Calculations on Sc2ZrNiCu2In3 in Amm2 with DFT-r2SCAN yield a colour CIELAB (L*) of 78, a colour CIELAB (a*) of 2, a colour CIELAB (b*) of 5 and a colour CIELAB (C*) of 6.
With DFT-r2SCAN, we obtain for Ga11CuCo4 in No. 10 an elastic constant (C11) of 232 GPa, an elastic constant (C12) of 75.2 GPa, an elastic constant (C13) of 64.0 GPa, an elastic constant (C22) of 140 GPa, an elastic constant (C23) of 86.6 GPa and an elastic constant (C33) of 218 GPa.
Calculations on TlIn2Br2Cl in I4/mmm with r2SCAN+rVV10 yield an electrons per atom (filled shells, Br 4p) of 5.3, a band centre from the valence band top (filled shells, Br 4p) of -3.32 eV, an electrons per atom (filled shells, Cl 3p) of 5.4 and a band centre from the valence band top (filled shells, Cl 3p) of -3.49 eV.
Calculations on antifluorite SnMg2 in No. 225 with DFT-r2SCAN yield a gap slope with pressure of 38.3 meV/GPa, a computed gap slope with log volume of -1.77 eV and a hydrostatic bulk modulus of 46.1 GPa. Experiment gives it a bulk modulus of 41.3 GPa (Voigt average from measured stiffnesses).
Calculations on the 121Sb Mössbauer spectrum of SnPdRhLaSb in No. 129 with DFT-r2SCAN yield an isomer shift against InSb (Sb) of 2.12 mm/s, a quadrupole coupling (Sb) of -0.34 mm/s, a field gradient Vzz (Sb) of 0.78 ×10²¹ V/m² and a field gradient's asymmetry (Sb) of 0.00.
With DFT-r2SCAN, we obtain for CoCaLiH6 in No. 216 a computed band gap of 2.5 eV.
Calculations on V2Ni3O8 in No. 64 with GW (G0W0 from r2SCAN) yield a computed least direct gap of 3.27 eV, a computed band gap with spin-orbit coupling of 3.27 eV, a distance between the two spins' valence tops of 0.00 eV, a distance between the two spins' conduction bottoms of 0.13 eV, a quasiparticle weight at valence top of 0.68 and a quasiparticle weight at conduction bottom of 0.68. As measured, V2Ni3O8 (Cmce) has a band gap of 2.29 eV (Kagome staircase, single crystal, 300 K, optical absorption) and a band gap of 2.35 eV (Kagome staircase, commensurate antiferromagnetic state, single crystal, 1.6 K, optical absorption).
Calculations on SnSc4CSb in No. 63 with DFT-r2SCAN yield a unscreened plasma energy of free electrons of 2.16 eV, a least unscreened plasma energy over polarisations of 2.08 eV, a lowest plasmon of 15.19 eV, a sunlight absorbed by an opaque piece of 56 %, a daylight through a 10 nm film of 30 % and a width of hyperbolic range of 0.00 eV.
With DFT-r2SCAN, we obtain for RbTbO2 in R-3m (remark: 4f levels left out) a computed least direct gap of 4.20 eV.
With DFT-r2SCAN, we obtain for LaYAuZn in F-43m an electrons per atom (filled shells, Au 5d) of 9.5, a band centre from the Fermi level (filled shells, Au 5d) of -4.92 eV, an electrons per atom (filled shells, Zn 3d) of 9.9 and a band centre from the Fermi level (filled shells, Zn 3d) of -7.34 eV.
With DFT-r2SCAN, we obtain for Ga4CaO7 in No. 31 a nearest neighbours (Ga–O) of 1.81 Å and a nearest neighbours (Ca–O) of 2.16 Å.
With r2SCAN+rVV10, we obtain for La4AsNSe2 in No. 10 (remark: metallic, and in good metals electrons carry most of the heat) a bulk over shear modulus of 1.84, a longitudinal sound speed of 4.71 km/s, a transverse sound speed of 2.64 km/s, a mean sound speed of 2.94 km/s, a Debye temperature of 296 K and a minimum lattice thermal conductivity of 0.63 W/(m K).